Formula  Space group  Case  observed  Functional  Remark  Ionization energy [eV]
ordered SnS₁.₅Se₀.₅  C2/m, No. 12  freestanding sheet, 2 monolayers  -  r2SCAN+D3(BJ)  -  6.5
rhombohedral MoS₂  -  freestanding sheet, 2 monolayers  MoS2 (2H monolayer, P63/mmc): ionisation energy = 6.02 eV (monolayer, UPS)  DFT (LDA)  doubtful  5.5
CuPt-ordered GaP₀.₅As₀.₅  -  (112̄0)-oriented surface, 9.8 Å thick film  -  HSE06@PBE  -  5.5
Ca₃BN₃  P4/mmm, No. 123  (110)-oriented surface, 5.0 Å thick film  -  DFT (PBE)  -  2.4
Ta2O5  Cmmm  (010) surface, 13.0 Å film  -  DFT (PBE)  -  5.6
Al₂CS  R3m, No. 160  (112̄0)-oriented surface, 13.8 Å thick film  -  HSEsol  -  5.3
GeCrTe₃  -  Sb substitutional on Ge in a sheet, 1/6 substitution  -  DFT (PBEsol)  doubtful  5.0
SnGe₂S₃Se₃  P31m, No. 157  freestanding sheet, number of layers: 1  -  PBE+D3(BJ)  doubtful  5.7